Computed values

| crystal | space group | case | method | remark | result | lab value |
|---|---|---|---|---|---|---|
| Al24Zn3O40 | Cm, no. 8 | - | r2SCAN meta-GGA | - | saturation magnetic polarisation Js 0.037 T; Fermi-level spin polarization -66 % | - |
| Tl2GdP2S7 | C2/m | - | r2SCAN+rVV10 | - | absolute value of the spin moment μS at the Gd site (SOC included) 6.96 μ_B; total spin magnetic moment with spin-orbit coupling 6.97 μB per formula unit | - |
| RuNi2MgC | P4/mmm, no. 123 | - | r2SCAN meta-GGA | - | average Mg Bader charge 1.60 e; average Ni Bader charge -0.05 e; average Ru Bader charge -0.42 e; average C Bader charge -1.08 e | - |
| NaMnS2O8 | P-1, no. 2 | - | HSE06 hybrid DFT | - | calculated VBM–CBM gap 2.71 eV | - |
| RhNiZr2 | P2_1/m, no. 11 | - | r2SCAN meta-GGA | - | partial DOS of Zr 4d states at EF per eV and Zr atom 0.93; partial DOS of Ni 3d states at EF per eV and Ni atom 0.31; partial DOS of Rh 4d states at EF per eV and Rh atom 0.22 | - |
| AgFr5Sb2 | R-3m, no. 166 | - | HSE06 hybrid DFT | - | calculated minimum direct energy gap 1.37 eV; calculated band-gap energy (incl. SOC) 0.82 eV; calculated lowest direct energy gap with spin–orbit effects 1.19 eV | - |
| In4Y5 | P6_3/mcm, no. 193 | - | r2SCAN meta-GGA | - | logarithmic volume derivative of the magnetic moment 0.90; inverse volume compressibility 57.6 GPa | - |
| Sn2ZnSc6 | P-62m, no. 189 | - | r2SCAN meta-GGA | - | density of states at the Fermi level with spin-orbit coupling 0.55 per eV per atom | - |
| Al2PtNi | Fm-3m, no. 225 | - | r2SCAN meta-GGA | - | C11 217 GPa; C12 178 GPa; C44 106 GPa | - |
| CrZnO4 | C2/m, no. 12 | - | r2SCAN + SOC | - | r²SCAN energy gap with spin-orbit interaction 2.45 eV | - |
| AlNiHfLi | F-43m, no. 216 | - | r2SCAN meta-GGA | - | electron effective mass mn* (density of states) 4.2 m_e; effective density of states in the conduction band at room temperature 2.1e+20 cm^-3; CB1–CB2 separation 1.44 eV; mh* 0.89 m_e; hole density-of-states effective mass 4.9 m_e; effective density of states for holes at room temperature 2.7e+20 cm^-3 | - |
| PtPd2Ni9 | P4/mmm, no. 123 | - | r2SCAN meta-GGA | - | absolute value of the spin moment μS at the Ni site (SOC included) 0.91 μ_B; absolute value of the spin moment μS at the Pd site (SOC included) 0.31 μ_B; absolute value of the spin moment μS at the Pt site (SOC included) 0.39 μ_B; total spin magnetic moment with spin-orbit coupling 8.52 μB per formula unit | - |
| Pt2Cu3Zn4 | C2/m | - | r2SCAN meta-GGA | - | ρλ along the worst axis 14.3 ×10⁻¹⁶ Ω m² | - |
| Cs2AgIrF6 | Fm-3m | - | r2SCAN meta-GGA | - | band gap Eg neglecting spin-orbit coupling (r2SCAN) 2.01 eV | - |
| V2RuB2 | P4/mbm | 99Ru Mössbauer spectrum | r2SCAN meta-GGA | - | isomer shift (IS) at the Ru site relative to Ru metal 0.07 mm/s; quadrupolar coupling constant at the Ru nucleus 0.82 mm/s; Ru-site Vzz 10.6 ×10²¹ V/m²; EFG asymmetry (Ru) 0.00 | - |
| TiZnY2O6 | R3, no. 146 | - | r2SCAN + SOC | - | SOC-induced valence-band spin splitting 6 meV; spin splitting of the conduction band 2 meV | - |
| CuAu3GaAl | P21/m | - | r2SCAN meta-GGA | - | ε″ (interband, 3 eV) 10; ε″ (interband, 5 eV) 4.8 | - |
| NaPdAlF6 | P-31c | - | r2SCAN meta-GGA | - | m(Pd) 1.43 μ_B; m(F) 0.07 μ_B | - |
| NiNb5 | Cmmm, no. 65 | - | r2SCAN meta-GGA | - | V/N 16.8 Å3/atom | NiNb5 (Fd-3m): volume = 16.44 Å³/atom (diffraction) |
| Tl4Cs9O3 | I23, no. 197 | - | r2SCAN meta-GGA | - | average atomic basin volume of cesium from Bader analysis 41.5 Å3; average atomic basin volume of thallium from Bader analysis 45.5 Å3; average atomic basin volume of oxygen from Bader analysis 21.0 Å3 | - |
| NpRh2Ge2 | I4/mmm | - | r2SCAN meta-GGA | - | 4s-projected electron count per Ge site in the occupied bands 1.3; centre of gravity of the occupied Ge 4s states with respect to the Fermi energy -9.56 eV; 4p-projected electron count per Ge site in the occupied bands 2.7; centre of gravity of the occupied Ge 4p states with respect to the Fermi energy -3.82 eV | - |
| ZnSrF4 | Cmc2_1, no. 36 | - | r2SCAN meta-GGA | - | electron effective mass mn* (density of states) 0.54 m_e; effective density of states in the conduction band at room temperature 1e+19 cm^-3; CB1–CB2 separation 2.59 eV; mh* 2.3 m_e; hole density-of-states effective mass 9.4 m_e; effective density of states for holes at room temperature 7.2e+20 cm^-3 | - |
| Gd3ScO | Pm-3m | - | r2SCAN meta-GGA | metallic, and in good metals electrons carry most of the heat | K/G 1.81; longitudinal sound velocity 3.85 km/s; transverse speed of sound 2.17 km/s; mean acoustic wave velocity 2.42 km/s; Debye temp. 250 K; glass limit of κ_lat 0.55 W/(m K) | - |
| Zn2HgSrF8 | I-4, no. 82 | - | r2SCAN + SOC | - | SOC-induced valence-band spin splitting 140 meV; spin splitting of the conduction band 0.00 meV | - |